Benchmark for LaN (Fm-3m)

Density
- calculated, LDA: 7.155 g/cm³
- measured: 6.73 g/cm³ (cubic, 298 K)
- measured: 6.85 g/cm³ (cubic, theoretical (fully dense) density)
- measured: 6.813 g/cm³ (X-ray)

Volume
- calculated, LDA: 17.74 Å³/atom
- calculated, PET-OMat-S+D3(BJ) (machine-learned potential): 18.24 Å³/atom
- calculated, optB88-vdW: 18.88 Å³/atom
- measured: 18.30 Å³/atom (diffraction)

Lattice constant a
- calculated, LDA: 5.217 Å
- measured: 5.27 Å (diffraction)
- measured: 5.3 Å (NaCl type)
- measured: 5.301 Å (NaCl type)
- measured: 5.295 Å (NaCl type)